Computed values

PBEsol predicts that Fe3CoPt3Ni5 (Pmm2) (+3% biaxial strain in the (001) plane) has a lattice constant a of 3.719 Å, a lattice constant b of 3.722 Å, a lattice constant c of 10.58 Å, a density of 12.53 g/cm³, a mean distance to the nearest neighbour of 2.557 Å and a shortest distance from Fe to its first shell of neighbours of 2.557 Å. PBE predicts that Ga5AlAs6 (C222) (-1% biaxial strain in the (001) plane) has a lattice constant a of 5.706 Å, a lattice constant b of 17.11 Å, a lattice constant c of 5.814 Å, a density of 4.828 g/cm³, a mean distance to the nearest neighbour of 2.482 Å and a shortest distance from Al to its first shell of neighbours of 2.475 Å. PBE gives Ta3W2C5 (I4/mmm) (-0.8% biaxial strain in the (001) plane) a lattice constant a of 3.112 Å, a lattice constant c of 22.31 Å, a density of 14.92 g/cm³, a mean distance to the nearest neighbour of 2.200 Å, a shortest distance from W to its first shell of neighbours of 2.201 Å and a longest distance from W to its first shell of neighbours of 2.247 Å. PBE gives AgCu7O4 (R-3m) (-1.5% uniaxial strain along [1-100]) a lattice constant a of 6.081 Å, a lattice constant c of 15.64 Å, a density of 6.074 g/cm³, a mean distance to the nearest neighbour of 1.889 Å, a shortest distance from O to its first shell of neighbours of 1.834 Å and a longest distance from O to its first shell of neighbours of 1.908 Å. LDA gives Al2AsP (P-4m2) (+3% uniaxial strain along [001]) a lattice constant a of 3.875 Å, a lattice constant c of 5.696 Å, a density of 3.103 g/cm³, a mean distance to the nearest neighbour of 2.391 Å, a shortest distance from P to its first shell of neighbours of 2.377 Å and a longest distance from P to its first shell of neighbours of 2.377 Å. PBE+D3(BJ) predicts that NbWS4 (P-3m1) (-1.5% biaxial strain in the (0001) plane) has a lattice constant a of 3.176 Å, a lattice constant c of 24.09 Å, a density of 6.391 g/cm³, a mean distance to the nearest neighbour of 2.425 Å, a shortest distance from Nb to its first shell of neighbours of 2.438 Å and a longest distance from Nb to its first shell of neighbours of 2.441 Å. PBE predicts that Al3AsSb2 (Imm2) has a lattice constant a of 4.292 Å, a lattice constant b of 12.86 Å, a lattice constant c of 6.056 Å, a density of 3.967 g/cm³, a mean distance to the nearest neighbour of 2.561 Å and a shortest distance from Sb to its first shell of neighbours of 2.675 Å. PBE gives beta-PbO2 (P42/mnm) (+1.6% uniaxial strain along [110]) a lattice constant a of 5.136 Å, a lattice constant c of 3.416 Å, a density of 8.816 g/cm³, a mean distance to the nearest neighbour of 2.204 Å, a shortest distance from Pb to its first shell of neighbours of 2.199 Å and a longest distance from Pb to its first shell of neighbours of 2.251 Å. When unstrained PbO2 (P42/mnm) is measured, a = 4.95 Å. When unstrained PbO2 (plattnerite, P42/mnm) is measured, the density is 9.64 g/cm³. rev-vdW-DF2 predicts that Mo2SeTe3 (P3m1) (-2% uniaxial strain along [0001]) has a lattice constant a of 3.482 Å, a lattice constant c of 13.52 Å, a density of 7.650 g/cm³, a mean distance to the nearest neighbour of 2.670 Å, a shortest distance from Se to its first shell of neighbours of 2.568 Å and a longest distance from Se to its first shell of neighbours of 2.568 Å. r2SCAN predicts that Ba2SnTiO6 (P4mm) (started as P4mm) has a lattice constant a of 5.731 Å, a lattice constant c of 4.136 Å, a density of 6.567 g/cm³, a mean distance to the nearest neighbour of 2.142 Å and a shortest distance from Sn to another atom of 2.063 Å. r2SCAN gives cubic ZrP (at 2.5 GPa) a lattice constant a of 5.260 Å, a density of 5.576 g/cm³, a mean distance to the nearest neighbour of 2.630 Å, a shortest distance from P to its first shell of neighbours of 2.630 Å, a longest distance from P to its first shell of neighbours of 2.630 Å and a change in volume of -1.684 %. In the lab, ZrP (Fm-3m) at ambient pressure shows a = 5.27 Å (diffraction). In the lab, ZrP (α, Fm-3m) at ambient pressure shows a density of 5.43 g/cm³ (X-ray). r2SCAN predicts that Sr3ZrHfTiO9 (Amm2) (at 3 GPa) has a lattice constant a of 4.042 Å, a lattice constant b of 5.701 Å, a lattice constant c of 17.15 Å, a density of 6.087 g/cm³, a mean distance to the nearest neighbour of 2.125 Å and a shortest distance from Sr to its first shell of neighbours of 2.656 Å. PBEsol gives theta-Al2Cu (I4/mcm) (+3% biaxial strain in the (001) plane) a lattice constant a of 6.185 Å, a lattice constant c of 4.759 Å, a density of 4.287 g/cm³, a mean distance to the nearest neighbour of 2.538 Å, a shortest distance from Al to its first shell of neighbours of 2.617 Å and a longest distance from Al to its first shell of neighbours of 3.297 Å. In experiments on unstrained Al2Cu (θ (tetragonal), I4/mcm), a = 6.066, c = 4.874 Å. In experiments on unstrained Al2Cu (C16, I4/mcm), the density is 4.357 g/cm³. PBE predicts that TiCu (P-6m2) has a lattice constant a of 2.707 Å, a lattice constant c of 4.554 Å, a density of 6.401 g/cm³ and a mean distance to the nearest neighbour of 2.707 Å. Measurements on TiCu (amorphous) find a density of 6.25 g/cm³. PBE predicts that Hf3ZrN4 (C2/m) has a lattice constant a of 10.68 Å, a lattice constant b of 3.213 Å, a lattice constant c of 5.579 Å, a density of 12.03 g/cm³, a mean distance to the nearest neighbour of 2.259 Å and a β of the conventional cell of 100.1 °. PBE+U gives CoCr2VO6 (C2) a lattice constant a of 9.758 Å, a lattice constant b of 5.056 Å, a lattice constant c of 8.874 Å and a β of the conventional cell of 108.5 °. r2SCAN gives SnGeTi2O8 (P3) (at 3 GPa) a lattice constant a of 5.240 Å, a lattice constant c of 9.770 Å, a density of 2.967 g/cm³, a mean distance to the nearest neighbour of 1.777 Å, a shortest distance from O to its first shell of neighbours of 1.711 Å and a longest distance from O to its first shell of neighbours of 1.933 Å. PBE predicts that LuCoIn4 (P2/m) has a lattice constant a of 4.411 Å, a lattice constant b of 4.466 Å, a lattice constant c of 14.06 Å and a β of the conventional cell of 98.60 °. PBEsol gives Sc3BiO6 (R3) (+1.5% uniaxial strain along [0001]) a lattice constant a of 5.479 Å, a lattice constant c of 14.57 Å, a density of 5.785 g/cm³, a mean distance to the nearest neighbour of 2.093 Å, a shortest distance from Sc to its first shell of neighbours of 2.039 Å and a longest distance from Sc to its first shell of neighbours of 2.205 Å. PBE predicts that Al3PAs2 (Imm2) (at 1.5 GPa) has a lattice constant a of 3.978 Å, a lattice constant b of 11.93 Å, a lattice constant c of 5.618 Å, a density of 3.262 g/cm³, a mean distance to the nearest neighbour of 2.406 Å and a shortest distance from P to its first shell of neighbours of 2.376 Å. PBEsol gives InAlP2 (P-4m2) a lattice constant a of 4.008 Å, a lattice constant c of 5.664 Å, a density of 3.719 g/cm³ and a mean distance to the nearest neighbour of 2.420 Å. PBEsol predicts that AuCu3-type ScIn3 (-1.2% uniaxial strain along [111]) has a lattice constant a of 4.448 Å, a density of 7.349 g/cm³, a mean distance to the nearest neighbour of 3.129 Å, a shortest distance from In to its first shell of neighbours of 3.129 Å, a longest distance from In to its first shell of neighbours of 3.161 Å and a mean transverse strain of 0.352 %. When unstrained ScIn3 (Cu3Au type, Pm-3m) is measured, a = 4.477 Å. LDA predicts that Ag3Cu3Sn2 (Pm) (-0.75% uniaxial strain along [010]) has a lattice constant a of 4.962 Å, a lattice constant b of 4.433 Å, a lattice constant c of 5.651 Å, a density of 10.04 g/cm³, a mean distance to the nearest neighbour of 2.703 Å and a shortest distance from Sn to its first shell of neighbours of 2.696 Å. PBEsol gives NaSbTe2 (R-3m) (+3.6% uniaxial strain along [0001]) a lattice constant a of 4.321 Å, a lattice constant c of 23.34 Å, a density of 5.280 g/cm³, a mean distance to the nearest neighbour of 3.113 Å, a shortest distance from Sb to its first shell of neighbours of 3.060 Å and a longest distance from Sb to its first shell of neighbours of 3.060 Å. Measurements on unstrained NaSbTe2 (cubic, Fm-3m) find a density of 5.24 g/cm³ (calculated from lattice parameters; quenched, metastable). PBE+U predicts that YMn7O12 (Im-3) has a lattice constant a of 7.532 Å. PBEsol predicts that anatase-type ZrO2 (I41/amd) has a lattice constant a of 4.001 Å, a lattice constant c of 10.66 Å, a density of 4.796 g/cm³, a mean distance to the nearest neighbour of 2.067 Å, a shortest distance from Zr to its first shell of neighbours of 2.067 Å and a longest distance from Zr to its first shell of neighbours of 2.146 Å. When ZrO2 (baddeleyite, P21/c) is measured, the density is 5.7 g/cm³ (specific gravity). r2SCAN gives Ti4Si3Ge (Fmmm) (+2.4% uniaxial strain along [001]) a lattice constant a of 7.257 Å, a lattice constant b of 7.521 Å, a lattice constant c of 8.799 Å, a density of 4.818 g/cm³, a mean distance to the nearest neighbour of 2.613 Å and a shortest distance from Ge to its first shell of neighbours of 2.613 Å. r2SCAN gives CrB (Cmcm) (-2% uniaxial strain along [010]) a lattice constant a of 2.921 Å, a lattice constant b of 7.638 Å, a lattice constant c of 2.911 Å, a density of 6.423 g/cm³, a mean distance to the nearest neighbour of 1.958 Å and a shortest distance from B to its first shell of neighbours of 1.766 Å. In experiments on CrB (Cmcm), a = 2.96, b = 7.81, c = 2.94 Å (diffraction, on the paper's own axes). In experiments on unstrained CrB (Cmcm), the density is 6.2 g/cm³ (single crystal). LDA gives BaMg2Bi2 (P-3m1) (+2.4% uniaxial strain along [0001]) a lattice constant a of 4.786 Å, a lattice constant c of 8.299 Å, a density of 6.092 g/cm³, a mean distance to the nearest neighbour of 3.043 Å, a shortest distance from Bi to its first shell of neighbours of 2.921 Å and a longest distance from Bi to its first shell of neighbours of 2.961 Å. In the lab, unstrained BaMg2Bi2 (Al2CaSi2 type, P-3m1) shows a density of 5.95 g/cm³ (X-ray density). In the lab, unstrained BaMg2Bi2 (P-3m1) shows a = 4.86, c = 8.22 Å (diffraction). PBEsol gives HfZr3O8 (P4/mmm) a lattice constant a of 3.574 Å, a lattice constant c of 10.11 Å, a density of 7.457 g/cm³, a mean distance to the nearest neighbour of 2.187 Å, a shortest distance from O to its first shell of neighbours of 2.180 Å and a longest distance from O to its first shell of neighbours of 2.193 Å. PBEsol gives PtCo2Ni (P3m1) (-2.4% uniaxial strain along [1-100]) a lattice constant a of 2.556 Å, a lattice constant c of 8.176 Å, a density of 13.12 g/cm³, a mean distance to the nearest neighbour of 2.444 Å, a shortest distance from Ni to its first shell of neighbours of 2.429 Å and a longest distance from Ni to its first shell of neighbours of 2.663 Å. PBEsol gives HfTiCSi (Pmn21) (+2.4% biaxial strain in the (001) plane) a lattice constant a of 3.113 Å, a lattice constant b of 7.122 Å, a lattice constant c of 5.097 Å, a density of 7.832 g/cm³, a mean distance to the nearest neighbour of 2.259 Å and a shortest distance from Ti to its first shell of neighbours of 2.120 Å.